First-principles data

## RuSi15Ge16 in I-43m
mBJ results
calculated largest spacing between adjacent energy levels near the Fermi level: 1.127 eV
calculated energy gap between occupied and unoccupied states: 1.127 eV

## orthorhombic MgSiO₃ perovskite, As_O (4-fold site), 1-in-24 replacement
HSE06 hybrid DFT results
calculated largest spacing between adjacent energy levels near the Fermi level: 2.106 eV
calculated energy gap between occupied and unoccupied states: 1.971 eV
net μ_spin per cell: 1 μ_B
largest on-site spin moment: 0.344 μ_B
lab value: undoped MgSiO3 (enstatite, Pbca): band gap 8.8 eV (300 K, normal-incidence specular reflectance)

## ordered ZnGa₁.₅Al₀.₅O₄ in #166, Zn_Ga⁰, simulation box of 28 atoms
DFT-LDA results
calculated largest spacing between adjacent energy levels near the Fermi level: 2.302 eV
calculated energy gap between occupied and unoccupied states: 0.000 eV

## Hf₃S₄Se₂ in #157, V_S⁰ (site 1 of 2), simulation box of 27 atoms
HSE06+D3(BJ) results
remark: doubtful: the k-mesh, or the interpolation on it, may be too coarse
calculated largest spacing between adjacent energy levels near the Fermi level: 1.756 eV

## BaBiBS₄ in #2, In_B, 1-in-6 replacement
mBEEF results
calculated largest spacing between adjacent energy levels near the Fermi level: 2.009 eV
calculated energy gap between occupied and unoccupied states: 2.009 eV
lab value: undoped BaBiBS4 (C2/m): band gap 2.34 eV (experimental value quoted from Geng et al.)

## CuPN2 in I-42d, Sc substituting for Cu, 1 in 8
SCAN+rVV10 results
remark: doubtful: the moment doesn't fit the electron count, so bands are partly filled on this k-mesh
calculated largest spacing between adjacent energy levels near the Fermi level: 1.651 eV
calculated energy gap between occupied and unoccupied states: 0.000 eV

## BeCN2 in I-4m2, Ge substituting for C, 1 in 9
DSH results
calculated largest spacing between adjacent energy levels near the Fermi level: 5.165 eV
calculated energy gap between occupied and unoccupied states: 5.165 eV

## GaAlBP₃ in #156, Te_P (next to 1 B), 1-in-27 replacement
r2SCAN meta-GGA results
calculated largest spacing between adjacent energy levels near the Fermi level: 1.233 eV
calculated energy gap between occupied and unoccupied states: 0.000 eV

## clinoenstatite-type MgGeO₃, Mo_Ge, 1-in-8 replacement
HSE06 hybrid DFT results
calculated largest spacing between adjacent energy levels near the Fermi level: 2.071 eV
calculated energy gap between occupied and unoccupied states: 2.046 eV
net μ_spin per cell: 2 μ_B
lab value: undoped MgGeO3 (Pbca): optical gap 5.68 eV (polycrystal, 295 K, diffuse reflectance)

## SeS in #19, As_S (site 2 of 2), 1-in-16 replacement
optB88-vdW results
calculated largest spacing between adjacent energy levels near the Fermi level: 0.822 eV
calculated energy gap between occupied and unoccupied states: 0.075 eV

## LiH2OCl in Pmma, F substituting for O, 1 in 8
BEEF-vdW results
calculated largest spacing between adjacent energy levels near the Fermi level: 5.159 eV
calculated energy gap between occupied and unoccupied states: 0.000 eV

## CaVO₂ in #12, Ti_V, 1-in-8 replacement
HISS results
calculated largest spacing between adjacent energy levels near the Fermi level: 2.819 eV
calculated energy gap between occupied and unoccupied states: 2.819 eV
largest on-site spin moment: 2.434 μ_B

## Ti₃SiO₈ in #8, V_O⁰ (site 3 of 8), simulation box of 36 atoms
HSE06 hybrid DFT results
calculated largest spacing between adjacent energy levels near the Fermi level: 2.840 eV
calculated energy gap between occupied and unoccupied states: 0.799 eV
net μ_spin per cell: 2 μ_B
largest on-site spin moment: 0.660 μ_B

## ordered AlP₀.₅Sb₀.₅ in #8, As_Sb (site 1 of 3), 11.1% As doping
HSE06 hybrid DFT results
calculated largest spacing between adjacent energy levels near the Fermi level: 1.419 eV
calculated energy gap between occupied and unoccupied states: 1.419 eV

## scheelite-type SrCrO₄, vanadium replacing Cr, 25% V doping
M06-SX results
calculated largest spacing between adjacent energy levels near the Fermi level: 3.007 eV
calculated energy gap between occupied and unoccupied states: 1.144 eV
net μ_spin per cell: 1 μ_B
largest on-site spin moment: 0.267 μ_B
lab value: undoped SrCrO4 (P21/c): band gap 2.44 eV

## HgIn₂S₄ in #141, V_In⁰, simulation box of 28 atoms
HSE06 hybrid DFT results
calculated largest spacing between adjacent energy levels near the Fermi level: 0.359 eV
calculated energy gap between occupied and unoccupied states: 0.000 eV
net μ_spin per cell: 3 μ_B
largest on-site spin moment: 0.457 μ_B
lab value: undoped HgIn2S4 (Fd-3m): band gap 1.64 eV (300 K, optical transmission)

## Cd₃Hg₃S₄Se₂ in #156, V_Se⁰ (next to 4 Hg), simulation box of 36 atoms
r2SCANh results
remark: doubtful
calculated largest spacing between adjacent energy levels near the Fermi level: 1.388 eV

## double perovskite Cs₂NaFeCl₆ in #225
GAM results
calculated largest spacing between adjacent energy levels near the Fermi level: 1.075 eV
calculated energy gap between occupied and unoccupied states: 1.075 eV
lab value: optical gap 2.1 eV (roughly, at room temperature, by optical absorption and photoluminescence, on a single crystal)

## In₃Se₂S in #12, P_S, 1-in-6 replacement
HSE06+D3(BJ) results
remark: doubtful: the cells may differ in a second way, such as a distortion that only some of them made, so their differences needn't come from the stated change
calculated largest spacing between adjacent energy levels near the Fermi level: 1.142 eV

## MgPdCuO₄ in #74, Zn_Cu, 1-in-4 replacement
SCAN+rVV10 results
calculated largest spacing between adjacent energy levels near the Fermi level: 0.363 eV
calculated energy gap between occupied and unoccupied states: 0.363 eV

## ordered Sc₀.₅Al₀.₅N in #99, Ca_Sc (site 1 of 3), 1-in-12 replacement
HSE06 hybrid DFT results
calculated largest spacing between adjacent energy levels near the Fermi level: 1.224 eV
calculated energy gap between occupied and unoccupied states: 0.000 eV

## V₂Si₂O₇ in #227
RS-DDH results
calculated largest spacing between adjacent energy levels near the Fermi level: 3.256 eV
calculated energy gap between occupied and unoccupied states: 3.256 eV
largest on-site spin moment: 1.683 μ_B

## Ga3AlP4 in C2221, Pb substituting for Al, 1 in 8
DFT (PBEsol) results
calculated largest spacing between adjacent energy levels near the Fermi level: 1.015 eV
calculated energy gap between occupied and unoccupied states: 0.000 eV

## MgCu2SiSe3Te in Cm, Ga substituting for Si, 1 in 4
SOGGA results
calculated largest spacing between adjacent energy levels near the Fermi level: 0.653 eV
calculated energy gap between occupied and unoccupied states: 0.000 eV